Simulation summary

vdW-DF-cx run on HfV2WO10 (space group P4), neutral O interstitial, 28-atom cell finished: computed maximum gap around the Fermi energy = 0.919 eV, computed highest occupied to lowest unoccupied eigenvalue gap = 0.919 eV
HSE06 run on Cl6FeRbSc (space group #149), neutral rubidium self-interstitial, 27-atom cell finished: computed maximum gap around the Fermi energy = 1.567 eV, computed highest occupied to lowest unoccupied eigenvalue gap = 1.329 eV, total magnetic moment per cell = 11 μB, highest spin magnetic moment among all atomic sites = 3.357 μB
HSE06 run on cesium strontium fluoride (space group #167), cesium-site barium, 1 in 6 finished: computed maximum gap around the Fermi energy = 7.724 eV, computed highest occupied to lowest unoccupied eigenvalue gap = 0.000 eV
r2SCAN run on AsBiTe4Tl2 (space group #10), arsenic-site germanium, 1 in 4 finished: computed maximum gap around the Fermi energy = 0.438 eV, computed highest occupied to lowest unoccupied eigenvalue gap = 0.000 eV
HSE06 run on Mg2SiO4 (space group P-3m1), Ga substituting for Mg (site 1 of 2), 1 in 12 finished: computed maximum gap around the Fermi energy = 3.557 eV, computed highest occupied to lowest unoccupied eigenvalue gap = 1.441 eV, total magnetic moment per cell = 1 μB, highest spin magnetic moment among all atomic sites = 0.407 μB [experiment: undoped Mg2SiO4 (forsterite, Pnma): band gap 7.8 eV]
r2SCAN run on Br2CdI2Pb (space group #12), neutral lead vacancy, 36-atom cell (remark: doubtful: the moment doesn't fit the electron count, so bands are partly filled on this k-mesh) finished: computed maximum gap around the Fermi energy = 2.902 eV, computed highest occupied to lowest unoccupied eigenvalue gap = 0.000 eV
HSE06 run on monazite-type bismuth phosphate (space group #14), phosphorus-site molybdenum, 1 in 4 (remark: doubtful: the cell isn't fully relaxed) finished: computed maximum gap around the Fermi energy = 2.370 eV, computed highest occupied to lowest unoccupied eigenvalue gap = 2.370 eV, total magnetic moment per cell = 1 μB, highest spin magnetic moment among all atomic sites = 0.492 μB [experiment: undoped BiPO4 (P21/c): band gap 3.87 eV (powder, diffuse reflectance)]
r2SCAN run on CClO2Pb (space group #12), chlorine-site tellurium, 1 in 8 finished: computed maximum gap around the Fermi energy = 1.764 eV, computed highest occupied to lowest unoccupied eigenvalue gap = 0.602 eV
HSE06 run on cesium nickel bromide (space group #194), neutral hydrogen in an interstitial position, 30-atom cell (remark: doubtful) finished: computed maximum gap around the Fermi energy = 3.155 eV, computed highest occupied to lowest unoccupied eigenvalue gap = 3.155 eV, total magnetic moment per cell = 9 μB, highest spin magnetic moment among all atomic sites = 1.615 μB
HSE06 run on Ge12Mg11O36Pb (space group #5) finished: computed maximum gap around the Fermi energy = 2.999 eV, computed highest occupied to lowest unoccupied eigenvalue gap = 2.999 eV
evGW@r2SCAN run on Cd3SSe3Zn (space group #6), neutral sulfur vacancy, 32-atom cell finished: computed maximum gap around the Fermi energy = 2.365 eV, computed highest occupied to lowest unoccupied eigenvalue gap = 2.365 eV
HSE06 run on Cl6LiLuRb2 (space group #225) finished: computed maximum gap around the Fermi energy = 6.765 eV, computed highest occupied to lowest unoccupied eigenvalue gap = 6.765 eV
HSE12 run on chalcopyrite silver gallium sulfide, gallium-site zirconium, 25% Zr finished: computed maximum gap around the Fermi energy = 1.607 eV, computed highest occupied to lowest unoccupied eigenvalue gap = 0.478 eV, total magnetic moment per cell = 1 μB, highest spin magnetic moment among all atomic sites = 0.618 μB [experiment: undoped AgGaS2 (chalcopyrite, I-42d): band gap 2.64 eV (298 K, direct)]
r2SCAN+SOC run on potassium trifluorostannate(II) (space group #11), potassium-site strontium, 1 in 6 finished: computed maximum gap around the Fermi energy = 1.605 eV, computed highest occupied to lowest unoccupied eigenvalue gap = 0.000 eV
HSE06 run on Cl4Cs2F2Se (space group #139) finished: computed maximum gap around the Fermi energy = 3.391 eV, computed highest occupied to lowest unoccupied eigenvalue gap = 3.391 eV
PBEsol+D3(BJ) run on Al2Ga3P3Sb2 (space group #8) finished: computed maximum gap around the Fermi energy = 0.429 eV, computed highest occupied to lowest unoccupied eigenvalue gap = 0.429 eV
HSE06 run on AuKSe2 (space group #127) finished: computed maximum gap around the Fermi energy = 1.740 eV, computed highest occupied to lowest unoccupied eigenvalue gap = 1.740 eV
HSE06+D3 run on Si2S3Se (space group Cm) finished: computed maximum gap around the Fermi energy = 3.788 eV, computed highest occupied to lowest unoccupied eigenvalue gap = 3.788 eV
GW (G0W0@r2SCAN) run on InAl3P2As2 (space group Amm2), neutral As vacancy (next to 4 Al), 32-atom cell (remark: doubtful) finished: computed maximum gap around the Fermi energy = 0.458 eV
HSE06 run on LaY2AlO6 (space group Pmn21), Ca substituting for La, 1 in 4 finished: computed maximum gap around the Fermi energy = 3.436 eV, computed highest occupied to lowest unoccupied eigenvalue gap = 1.522 eV, total magnetic moment per cell = 1 μB, highest spin magnetic moment among all atomic sites = 0.376 μB
r2SCAN+rVV10 run on PbS4Zn3 (space group #215) finished: computed maximum gap around the Fermi energy = 0.990 eV, computed highest occupied to lowest unoccupied eigenvalue gap = 0.990 eV
N12-SX run on BaCaHf2O6 (space group #44) finished: computed maximum gap around the Fermi energy = 5.851 eV, computed highest occupied to lowest unoccupied eigenvalue gap = 5.851 eV
OFR2 run on Cs2P2Ti (space group #72) finished: computed maximum gap around the Fermi energy = 0.528 eV, computed highest occupied to lowest unoccupied eigenvalue gap = 0.528 eV
r2SCAN+SOC run on Mg3Pb12TeS11Se3 (space group Cm) finished: computed maximum gap around the Fermi energy = 0.455 eV, computed highest occupied to lowest unoccupied eigenvalue gap = 0.455 eV
LDA run on Li4OsH6 (space group R-3c), neutral Os vacancy, 44-atom cell finished: computed maximum gap around the Fermi energy = 2.767 eV, computed highest occupied to lowest unoccupied eigenvalue gap = 0.000 eV
SOGGA run on palladium tetrafluoride (space group #109), palladium-site iridium, 1 in 8 (remark: doubtful) finished: computed maximum gap around the Fermi energy = 0.363 eV
TASK run on AgCNO (space group #148), silver-site cadmium, 8.33% Cd finished: computed maximum gap around the Fermi energy = 1.553 eV, computed highest occupied to lowest unoccupied eigenvalue gap = 1.335 eV
PBE0 run on MgVO3 (space group Cmcm), Au substituting for Mg, 1 in 6 finished: computed maximum gap around the Fermi energy = 3.369 eV, computed highest occupied to lowest unoccupied eigenvalue gap = 3.369 eV, total magnetic moment per cell = 5 μB, highest spin magnetic moment among all atomic sites = 0.789 μB
LAK run on silica (space group #36) finished: computed maximum gap around the Fermi energy = 5.828 eV, computed highest occupied to lowest unoccupied eigenvalue gap = 5.828 eV [experiment: SiO2 (P3221): optical gap 9.65 eV (low-loss EELS onset)]
LDA run on Al5As3Sb2 (space group R3m), P substituting for As (site 1 of 3), 1 in 21 finished: computed maximum gap around the Fermi energy = 0.499 eV, computed highest occupied to lowest unoccupied eigenvalue gap = 0.499 eV
PBE0 run on As3Ga7InSb5 (space group #6), antimony-site phosphorus (site 5 of 5), 1 in 10 (remark: doubtful) finished: computed maximum gap around the Fermi energy = 0.802 eV, computed highest occupied to lowest unoccupied eigenvalue gap = 0.802 eV
DD-RSH-CAM run on Mg2N4SiSn (space group #17) finished: computed maximum gap around the Fermi energy = 3.947 eV, computed highest occupied to lowest unoccupied eigenvalue gap = 3.947 eV